Simulation summary

compound  symmetry  case  measured  method  remark  result
MoTiW2Te8  P-6m2, hexagonal  neutral tellurium monovacancy (V_Te) (site 4 of 4), cell size N_atoms = 36  -  DFT-HSE06  -  density of states within about 0.4 eV of the Fermi level 0.078 states/eV per atom
(110) Ga4Zn3Mg2 surface  Fmmm, orthorhombic  8.8 Å thick layer  -  DFT-PBEsol  doubtful: the cells may differ in a second way, such as a distortion that only some of them made, so their differences needn't come from the stated change  work function 4.0 eV
rhombohedral Bi  -  niobium on a lattice site (Nb_Bi), 1-in-32 replacement  -  DFT-r2SCAN  -  density of states within about 0.4 eV of the Fermi level 0.394 states/eV per atom
GaNiCoHf  F-43m, cubic  -  -  DFT-PBEsol  -  lowest optical phonon at the zone centre (negative if imaginary) 150.6 cm⁻¹
Zr2Pt9Sn  P4/mmm  neutral Pt vacancy (site 2 of 4), 24-atom cell, from the pure elements  -  DFT-PBEsol  -  formation energy 2.2 eV
VOF3  -  2D form  -  DFT-PBEsol  -  electron affinity 6.2 eV
In2AlAs3  Cmc21  (110) surface, 8.2 Å film  -  r²SCAN+rVV10+SOC  doubtful: it includes the strain energy of another functional's geometry  surface energy 0.7 J/m2
ZrTe2  R-3m  -  ZrTe2 (P-3m1): formation enthalpy -294.1 kJ/mol (powder, 298.15 K, fluorine combustion calorimetry)  HSE06+D3(BJ)  doubtful: it includes the strain energy of another functional's geometry  formation energy -1.0 eV/atom
Cd4NaAs3  R-3m, rhombohedral  -  volume 24.12 Å³/atom (200 K, diffraction)  DFT-PBEsol  -  volume 24 Å³/atom
SrGaN  P4/nmm  (110) surface, 10.7 Å film  -  DFT-PBEsol  -  density of states within about 0.2 eV of the Fermi level 0.198 states/eV per atom
(010) GaAu2Te3 surface  Cc, monoclinic  6.6 Å thick layer  -  TASK  -  work function 5.2 eV
(110) Cu4PdY5 surface  P4/mmm, tetragonal  9.7 Å thick layer  -  DFT-HSE06  -  theoretical band gap 0.0 eV
Cs2KNaAu2As2  Pm  -  -  DFT-PBEsol  -  hole mass (harmonic mean over directions) 1.345 m_e
Ga2Al2TeSeS2  Cm, monoclinic  -  -  r²SCAN+D3(BJ)  -  density 3.902 g/cm³; mean distance to the nearest neighbour 2.395 Å; lattice constant a 16.36 Å; lattice constant b 3.755 Å; lattice constant c 6.476 Å; β of the conventional cell 96.92 °
ordered Zr0.5Ti0.5S2  -  niobium dopant on a zirconium site (Nb_Zr) in a sheet, 1-in-6 replacement  -  TASK  -  work function 5.4 eV
Al5CuRh4  P4/mmm, tetragonal  -  -  SevenNet-0 (machine-learned potential)  -  bulk modulus 174 GPa